First-principles data

When ordered GeTe0.5Se0.5 (space group Pmc2_1) is calculated with rVV10, the calculated band gap is 0.59 eV. We ran LAK on strontium magnesium tin oxide (Sr2MgSn2O7) (space group P-42_1m) and found that its calculated band gap is 2.99 eV. We ran r²SCAN on hafnium tungsten silicide (Hf3WSi8) (space group Amm2) (at the lattice parameters of Ti3WSi8) and found that its calculated band gap is 0.00 eV. We ran PBEsol on 4H-SiC and found that its calculated band gap is 2.11 eV. As measured, SiC (P63mc) has a band gap of 3.23 eV (4H, indirect). When rocksalt LiH (-2% isotropic strain within the (001) plane) is calculated with PBEsol, the calculated band gap is 2.40 eV. We ran revPBE on niobium tungsten molybdenum carbide (NbW4MoC6) (space group P-6m2) (-3% isotropic strain within the (0001) plane) and found that its calculated band gap is 0.00 eV. When barium hafnium lead oxide (Ba2HfPbO6) (space group P4/mmm) (+2.4% strain applied along the [001] axis) is calculated with HSE06, the calculated band gap is 1.29 eV. We ran optB88-vdW on AsTaF8 (space group Cmmm) (pressurized to 0.5 GPa) and found that its calculated band gap is 2.80 eV. When Si7C (space group P-43m) (+1% strain applied along the [001] axis) is calculated with PBE, the calculated band gap is 0.00 eV. We ran PBE0@PBE on Bi2SnSb2Te7 (space group P3m1) (+0.8% isotropic strain within the (0001) plane) (remark: doubtful: the step to a band edge, which was taken from another method's bands, may not hold here) and found that its calculated band gap is 0.73 eV. We ran PBE0@PBE on BiY3O4Se2 (space group Amm2) and found that its calculated band gap is 3.32 eV. We ran rev-vdW-DF2 on Pb5Ge3O8 (space group Cm) (-3% isotropic strain within the (010) plane) and found that its calculated band gap is 0.69 eV. We ran GW (G0W0@PBE) on SeS2 (space group C2) (-1% isotropic strain within the (010) plane) and found that its calculated band gap is 2.11 eV. When zircon-type ZrSiO4 (+0.75% isotropic strain within the (001) plane) is calculated with HSE06@PBE, the calculated band gap is 6.83 eV. Measurements on unstrained ZrSiO4 (I41/amd) find a band gap of 7.1 eV (estimate from synchrotron-excited luminescence spectra). We ran PBE+D3(BJ) on copper aluminum sulfide (CuAlS2) (space group R-3m) and found that its calculated band gap is 1.41 eV. In the lab, CuAlS2 (chalcopyrite, I-42d) shows a band gap of 3.5 eV. When InGa2AlO6 (space group R3) is calculated with HSE06@PBE, the calculated band gap is 3.94 eV.